Simulation summary

rhombohedral In₂Ga₂NAs₃ (R3m); DFT (PBEsol) (remark: without LO-TO splitting); highest-frequency Γ mode without LO–TO splitting: 503 1/cm
InAl2P2N (Imm2); DFT (PBEsol); mean atomic volume: 18.2 Å^3/atom
tetragonal CuAlSnS₄ (I4̄), fixed CuAlSnSe₄ cell; DFT (PBEsol); lowest zone-centre optic mode frequency (negative when imaginary): 80.00 1/cm
tetragonal AuInAg₂ (P4mm), fixed AuInSn₂ cell; DFT (LDA) (remark: doubtful); Fermi velocity averaged over the Fermi surface: 7.646 10⁵ m/s
monoclinic Ti₂HgCl₄ (C2/m), pressure: 2 GPa; hybrid DFT (HSE06); calculated direct band gap: 0.877 eV
tetragonal Ba₂ZnWO₆ (I4/mmm), fixed Sr₂ZnWO₆ cell; DFT (r2SCAN); static dielectric constant ε0: 21.6 [measured: unstrained Ba(Zn0.5W0.5)O3 (alloy, Fm-3m): static permittivity = 28.1 (ceramic, at 8 GHz)]
MgZrRuAg (P4mm); hybrid DFT (HSE06); density of electronic states g(E) within roughly 0.2 eV on either side of the Fermi level: 0.398 states/eV per atom; Fermi velocity averaged over the Fermi surface: 5.259 10⁵ m/s
trigonal Ta₅WCN₅ (P3m1); DFT (PBEsol); lowest zone-centre optic mode frequency (negative when imaginary): 70.24 1/cm; phonon-limited basal-plane resistivity at 300 K: 27.93 μΩ cm; phonon resistivity ρph parallel to c at T = 300 K: 2646 μΩ cm; electron-phonon interaction constant lambda: 0.208; electron mean free path at 300 K: 6.548 nm
LaAgO3 (Ama2); HLE16; mh* (harmonic average over directions): 3.321 m_0
Cu3Ag (P-6m2); HISS; bulk modulus B: 110 GPa
NaLiNb2S4 (P-3m1); hybrid DFT (HSE06); calculated direct band gap: 1.926 eV
tetragonal Mn₂InGa (P4/mmm), fixed Ti₂InGa cell; MS2; magnetic moment: 1.75 μ_B/atom
Mg2BeSe3 (Cc); DFT (r2SCAN); mh* (harmonic average over directions): 0.578 m_0
monoclinic Ga₂B₂AsP₃ (Pm), fixed Al₂B₂AsP₃ cell; DFT (r2SCAN) (remark: without LO-TO splitting); highest-frequency Γ mode without LO–TO splitting: 690 1/cm
orthorhombic Ni₂Al (Cmc2₁), pressure: 10 GPa; HISS; calculated E_gap: 0.00 eV
I2BrF (C2/m); HSE06+D3(BJ) (remark: doubtful); mh* (harmonic average over directions): 1.351 m_0
tetragonal MgHfRh₄Zn₂ (P4/mmm); DFT (PBEsol); density of electronic states g(E) within roughly 0.2 eV on either side of the Fermi level: 0.363 states/eV per atom; arithmetic mean of the Voigt and Reuss shear moduli: 79.15 GPa; VRH-averaged elastic modulus E: 207.1 GPa; C11: 300.2 GPa; C12: 99.39 GPa; C13: 142.2 GPa
cubic ZnO₂ (Pa3̄); hybrid DFT (HSE06); calculated E_gap: 4.51 eV [measured: ZnO2 (Pa-3): band gap = 4.6 eV (nanostructure, optical absorption)]
orthorhombic Zn₃CdSe₄ (Amm2); DFT (r2SCAN); calculated E_gap: 1.61 eV [measured: Zn3CdSe4 (alloy, F-43m): band gap = 2.46 eV (film, 15 K, photoluminescence)]
cubic Fe₂Rh (Fd3̄m); DFT (PBEsol); lowest zone-centre optic mode frequency (negative when imaginary): 122.9 1/cm
K3BiSe4 (C2/m), on the lattice of Ag3BiSe4; DFT (PBEsol); average nearest-neighbour interatomic distance: 2.710 angstrom; mean first-shell distance at the K site: 2.837 angstrom
KAgH2F4 (I422); PET-MAD-S 1.6 (machine-learned potential); mean atomic volume: 12.1 Å^3/atom
InBiS2 (R3m); DFT (PBEsol); average electron effective mass: 0.22 m_0
Al4RhNi (I422); HSE12s; lowest zone-centre optic mode frequency (negative when imaginary): 142.9 1/cm